DFT results

Task: estimate the r2SCAN result for ordered W0.25Mo0.75 (space group R-3m).
Answer: V/N 15.8 A^3/atom

Q: What does PBEsol give for Si2Sb2O (space group Cmc2_1)?
A: The V/N is 23.3 A^3/atom.

Task: estimate the r2SCAN result for ordered In0.5Al0.5N (space group P-6m2).
Answer: V/N 12.6 A^3/atom

Task: estimate the SevenNet-0 (machine-learned potential) result for HfZr3Se8 (space group P-42m).
Answer: V/N 23.8 A^3/atom

Q: What does PBE give for GeSiCSn (space group P3m1)?
A: The V/N is 18.5 A^3/atom.

Task: estimate the PBEsol result for Nb3WS8 (space group Cmmm) (at 6 GPa).
Answer: V/N 18.5 A^3/atom

Task: estimate the MACE-MPA-0 (machine-learned potential) result for Pt5InAs (space group P4/mmm).
Answer: V/N 16.7 A^3/atom

Task: estimate the PBEsol result for ordered In0.75Al0.25N (space group Pm).
Answer: V/N 14.1 A^3/atom

Task: estimate the PBEsol result for Pt2AgZn (space group P4/mmm).
Answer: V/N 14.9 A^3/atom

Q: What does PBE give for calcite-type ZnCO3 (-2% biaxial strain in the (10-10) plane)?
A: The V/N is 9.6 A^3/atom.
Experiment gives unstrained ZnCO3 (R-3c) a volume of 9.39 Å³/atom (diffraction).

Task: estimate the PBE result for ordered CuSn0.5Si0.5O2 (space group P-3m1).
Answer: V/N 13.2 A^3/atom

Task: estimate the PET-MAD-S 1.6 (machine-learned potential) result for BaIr2B2 (space group I4/mmm).
Answer: V/N 17.8 A^3/atom

Task: estimate the SevenNet-0 (machine-learned potential) result for RuCo2NiSi8 (space group C2/m).
Answer: V/N 13.6 A^3/atom

Task: estimate the PW91 result for Li2TiWO6 (space group R3) (at 3 GPa).
Answer: V/N 10.5 A^3/atom

Q: What does PBE+U give for Lu2CrFeO6 (space group P21/c)?
A: The V/N is 11.0 A^3/atom.

Q: What does PBE give for RuCo3 (space group P-6m2)?
A: The V/N is 11.7 A^3/atom.